DFT (LDA) run on ordered Mg₀.₂₅Cd₀.₂₅Zn₀.₅O (No. 156) finished: lattice constant a = 3.272 Å, lattice constant c = 10.73 Å
HSE06@PBE run on Ga4Se3S (P3m1), neutral Se-on-S antisite (site 1 of 2), 48-atom cell finished: theoretical gap between filled and empty levels = 1.657 eV
DFT-r2SCAN run on cobalt, (0001)-oriented film, film thickness ~14 Å finished: magnetic moment = 1.81 μB per atom
DFT-PBE run on zinc-blende Si₀.₅Ge₀.₅ (No. 216), (1 1 0)-oriented surface, 17.7-Å-thick slab passivated with hydrogen finished: theoretical smallest direct gap = 0.847 eV
PBE+D3(BJ) run on gallium(II) sulfide (No. 160), 2D sheet, 4-layer slab finished: ionization energy = 5.70 eV; vs measured: GaS (P63/mmc): ionisation energy 6.5 eV (ultraviolet photoemission in ultrahigh vacuum)
DFT-PBEsol run on Sn4Ge5Si5 (P1), neutral Sn-on-Ge antisite (site 3 of 5), 28-atom cell finished: density of states within about 0.4 eV of the Fermi level = 0.051 states/eV per atom
DFT-r2SCAN run on NbWCr2N2 (P4/nmm), (100) surface, 6.0 Å film (remark: doubtful) finished: work function = 4.21 eV
PET-OMat-S (machine-learned potential) run on TlCuZrN₂ (No. 115), neutral native Zr interstitial (Zrᵢ), relative to the pure elements, supercell of 40 atoms finished: formation energy = -1.17 eV
r²SCAN+D3(BJ) run on silicon dioxide (No. 5), Ga dopant on a Si site (Ga_{Si}) (site 1 of 3), substituted fraction x = 1/8 finished: net spin moment of the cell = 1 μB, largest spin moment on one atom = 0.185 μB
DFT-PBEsol run on alpha-LiBi, Zn dopant on a Li site (Zn_{Li}), 6.25% Zn doping (remark: doubtful: differences from other cells or methods may come from unequal k-meshes, smearings or other settings) finished: density of states within about 0.4 eV of the Fermi level = 0.336 states/eV per atom
DFT-PBEsol run on LiCuClBr (No. 156), (11-20)-oriented surface, film 3.9 angstroms in thickness finished: mean distance to the nearest neighbour = 2.265 Å, distance between the film's outermost nuclei = 2.450 Å, shortest distance between two atoms = 2.205 Å
PBE0@PBE run on ordered W₀.₅Mo₀.₅S₂ (No. 51), 2D sheet, 2-layer slab finished: ionization energy = 5.94 eV